First-principles data

ordered Ge0.5Si0.5O2 (F-43m) was studied in DFT-r2SCAN, where its lattice constant a equals 7.663 Å, its density equals 2.431 g/cm³ and its mean distance to the nearest neighbour equals 1.622 Å. W4TiCN4 (P3m1) was studied in DFT-PBE, where its lattice constant a equals 2.887 Å, its lattice constant c equals 14.29 Å, its density equals 13.70 g/cm³ and its mean distance to the nearest neighbour equals 2.176 Å. Within DFT-r2SCAN, ordered ZnSn0.5Ge0.5O3 (C2/m) is found to have a lattice constant a of 11.54 Å, a lattice constant b of 3.103 Å, a lattice constant c of 6.587 Å, a density of 6.082 g/cm³, a mean distance to the nearest neighbour of 1.913 Å and a β of the conventional cell of 104.5 °. ZrTa (P-3m1) was studied in DFT-PBEsol, where its lattice constant a equals 2.946 Å, its lattice constant c equals 10.56 Å, its density equals 11.38 g/cm³, its mean distance to the nearest neighbour equals 2.946 Å and its shortest distance from Ta to another atom equals 2.946 Å. Ti6BSi2 (P-62m) (-0.8% biaxial strain in the (0001) plane) was studied in DFT-PBEsol, where its lattice constant a equals 6.673 Å, its lattice constant c equals 3.301 Å, its density equals 4.620 g/cm³, its mean distance to the nearest neighbour equals 2.472 Å, its shortest distance from B to its first shell of neighbours equals 2.294 Å and its longest distance from B to its first shell of neighbours equals 2.294 Å. In the lab, unstrained Ti6BSi2 (P-62m) shows a = 6.803, c = 3.337 Å (polycrystal, 295 K, X-ray diffraction). Within rev-vdW-DF2, Ge2BiAsTe5 (P3m1) (P3m1 ordering, 40% unlike pairs) is found to have a lattice constant a of 4.235 Å, a lattice constant c of 17.04 Å, a density of 6.698 g/cm³ and a mean distance to the nearest neighbour of 2.944 Å. ordered Mg0.5Cd0.5 (P3m1) was studied in DFT-PBE, where its lattice constant a equals 3.225 Å, its lattice constant c equals 14.86 Å, its density equals 5.091 g/cm³, its mean distance to the nearest neighbour equals 3.072 Å, its shortest distance from Mg to its first shell of neighbours equals 3.067 Å and its longest distance from Mg to its first shell of neighbours equals 3.225 Å. GeBiSbTe4 (R3m) (-2% (0001) biaxial strain) was studied in rev-vdW-DF2, where its lattice constant a equals 4.228 Å, its lattice constant c equals 42.52 Å, its density equals 6.915 g/cm³, its mean distance to the nearest neighbour equals 2.990 Å, its shortest distance from Sb to its first shell of neighbours equals 3.015 Å and its longest distance from Sb to its first shell of neighbours equals 3.149 Å. Within PBE+D3(BJ), ordered W0.5Mo0.5SeTe (Imm2) (+1% [001] uniaxial strain) is found to have a lattice constant a of 3.384 Å, a lattice constant b of 26.70 Å, a lattice constant c of 5.901 Å, a density of 8.632 g/cm³, a mean distance to the nearest neighbour of 2.597 Å and a shortest distance from W to its first shell of neighbours of 2.543 Å. Within DFT-PBE, HfN (P63/mmc) (-3% (0001) biaxial strain) is found to have a lattice constant a of 3.056 Å, a lattice constant c of 5.527 Å, a density of 14.30 g/cm³, a mean distance to the nearest neighbour of 2.241 Å, a shortest distance from Hf to its first shell of neighbours of 2.241 Å and a longest distance from Hf to its first shell of neighbours of 2.241 Å. Experimentally, unstrained HfN (Fm-3m) has a density of 14 g/cm³. Within DFT-PBEsol, MnAuNiIn (F-43m) is found to have a lattice constant a of 6.264 Å, a density of 11.49 g/cm³, a mean distance to the nearest neighbour of 2.713 Å, a shortest distance from In to its first shell of neighbours of 2.713 Å and a longest distance from In to its first shell of neighbours of 2.713 Å. WMoIrO9 (P4mm) (pressure: 12 GPa) was studied in DFT-PBEsol, where its lattice constant a equals 3.712 Å, its lattice constant c equals 11.13 Å, its density equals 6.667 g/cm³, its mean distance to the nearest neighbour equals 1.854 Å, its shortest distance from O to its first shell of neighbours equals 1.846 Å and its longest distance from O to its first shell of neighbours equals 1.869 Å. rocksalt ZrS (Fm-3m) was studied in DFT-PBEsol, where its lattice constant a equals 5.168 Å, its density equals 5.932 g/cm³ and its mean distance to the nearest neighbour equals 2.584 Å. In experiments on it, a = 5.152 Å (NaCl type, 298 K). TlMnSnF7 (Cmcm) was studied in PBE+U, where its lattice constant a equals 6.707 Å, its lattice constant b equals 11.16 Å and its lattice constant c equals 8.349 Å. Within DFT-PBE, SnSiO4 (F-43m) (remark: doubtful) is found to have a lattice constant a of 8.179 Å and a mean distance from the Sn site to its 4 nearest neighbours of 1.920 Å. Within DFT-PBEsol, NbMo2Se4 (C2/m) (+1% [001] uniaxial strain) is found to have a lattice constant a of 13.70 Å, a lattice constant b of 3.237 Å, a lattice constant c of 6.335 Å, a density of 7.777 g/cm³, a mean distance to the nearest neighbour of 2.540 Å and a shortest distance from Se to its first shell of neighbours of 2.492 Å. Within DFT (LDA), Sr2TiNbO6 (P4/mmm) is found to have a lattice constant a of 5.540 Å, a lattice constant c of 3.932 Å, a density of 5.669 g/cm³ and a mean distance to the nearest neighbour of 2.116 Å. Within DFT-r2SCAN, K2AgSbBr6 (Fm-3m) (pressure: 1 GPa) is found to have a lattice constant a of 11.00 Å, a density of 3.929 g/cm³, a mean distance to the nearest neighbour of 2.970 Å, a shortest distance from Ag to its first shell of neighbours of 2.738 Å, a longest distance from Ag to its first shell of neighbours of 2.738 Å and a change in volume of -3.426 %. HfTi5C3N3 (Cm) (+1.2% biaxial strain in the (100) plane) was studied in DFT-r2SCAN, where its lattice constant a equals 13.34 Å, its lattice constant b equals 3.102 Å, its lattice constant c equals 6.217 Å, its density equals 6.581 g/cm³, its mean distance to the nearest neighbour equals 2.124 Å and its shortest distance from N to its first shell of neighbours equals 2.101 Å. ordered In0.2Ga0.6Al0.2As (R3m) was studied in DFT-PBE, where its lattice constant a equals 4.124 Å, its lattice constant c equals 50.62 Å, its density equals 4.847 g/cm³ and its mean distance to the nearest neighbour equals 2.501 Å. Within DFT-r2SCAN, ordered Mg0.5Cd0.5S0.25Se0.25Te0.5 (Pmm2) is found to have a lattice constant a of 4.396 Å, a lattice constant b of 8.838 Å, a lattice constant c of 6.136 Å, a density of 4.456 g/cm³, a mean distance to the nearest neighbour of 2.611 Å and a shortest distance from Mg to its first shell of neighbours of 2.502 Å. RuCoNi2Si8 (P2/m) (+1.2% (001) biaxial strain) was studied in DFT-PBE, where its lattice constant a equals 6.833 Å, its lattice constant b equals 3.874 Å, its lattice constant c equals 6.720 Å, its density equals 5.013 g/cm³, its mean distance to the nearest neighbour equals 2.349 Å and its shortest distance from Ni to its first shell of neighbours equals 2.362 Å. Within rVV10, SnPtSe4 (P-3m1) (-0.75% (0001) biaxial strain) is found to have a lattice constant a of 3.853 Å, a lattice constant c of 11.27 Å, a density of 7.215 g/cm³, a mean distance to the nearest neighbour of 2.671 Å, a shortest distance from Sn to its first shell of neighbours of 2.765 Å and a longest distance from Sn to its first shell of neighbours of 2.765 Å. Within PBE+D3(BJ), TiSnS2Se2 (P2/m) (-2% (100) biaxial strain) is found to have a lattice constant a of 5.944 Å, a lattice constant b of 3.487 Å, a lattice constant c of 6.268 Å, a density of 4.969 g/cm³, a mean distance to the nearest neighbour of 2.498 Å and a shortest distance from Sn to its first shell of neighbours of 2.552 Å. Dy7Mn4HgGa12 (P4/m) was studied in DFT-PBE, where its lattice constant a equals 10.65 Å and its lattice constant c equals 4.258 Å. Within DFT-r2SCAN, hessite (Ag2Te) is found to have a lattice constant a of 8.001 Å, a lattice constant b of 4.499 Å, a lattice constant c of 9.057 Å, a density of 8.242 g/cm³, a mean distance to the nearest neighbour of 2.866 Å and a β of the conventional cell of 121.9 °. Measurements on Ag2Te (P21/c) find a = 8.162, b = 4.467, c = 8.973 Å (monoclinic beta phase, P21/c setting, on the paper's own axes) and a density of 8.4 g/cm³ (hessite). Within PBE+D3(BJ), Hf2ZrS5Te (P3m1) (+0.8% (0001) biaxial strain) is found to have a lattice constant a of 3.669 Å, a lattice constant c of 17.68 Å, a density of 5.929 g/cm³, a mean distance to the nearest neighbour of 2.584 Å, a shortest distance from S to its first shell of neighbours of 2.510 Å and a longest distance from S to its first shell of neighbours of 2.573 Å. LuBiAl2O6 (R3) (+2.4% (0001) biaxial strain) was studied in DFT-PBE, where its lattice constant a equals 5.470 Å, its lattice constant c equals 13.03 Å, its density equals 7.878 g/cm³, its mean distance to the nearest neighbour equals 2.016 Å, its shortest distance from Al to its first shell of neighbours equals 1.917 Å and its longest distance from Al to its first shell of neighbours equals 2.014 Å. Within DFT-PBEsol, ordered Hf0.5Zr0.25Ti0.25O2 (Pmm2) (pressure: 3 GPa) is found to have a lattice constant a of 3.509 Å, a lattice constant b of 7.030 Å, a lattice constant c of 5.119 Å, a density of 8.206 g/cm³, a mean distance to the nearest neighbour of 1.996 Å and a shortest distance from O to its first shell of neighbours of 1.926 Å. Within DFT-PBEsol, Cr2VWMn4 (R-3m) (+0.75% biaxial strain in the (0001) plane) is found to have a lattice constant a of 4.051 Å, a lattice constant c of 19.61 Å, a density of 9.984 g/cm³, a mean distance to the nearest neighbour of 2.397 Å, a shortest distance from V to its first shell of neighbours of 2.395 Å and a longest distance from V to its first shell of neighbours of 2.462 Å. Within PBE+U, AuCoAsO4 (P21/c) is found to have a lattice constant a of 10.45 Å, a lattice constant b of 5.109 Å, a lattice constant c of 10.05 Å and a β of the conventional cell of 117.3 °. ordered Hg0.25Zn0.75S (Pm) (pressure: 3 GPa) was studied in DFT-PBEsol, where its lattice constant a equals 6.299 Å, its lattice constant b equals 3.800 Å, its lattice constant c equals 6.647 Å, its density equals 5.479 g/cm³, its mean distance to the nearest neighbour equals 2.314 Å and its shortest distance from Zn to its first shell of neighbours equals 2.266 Å.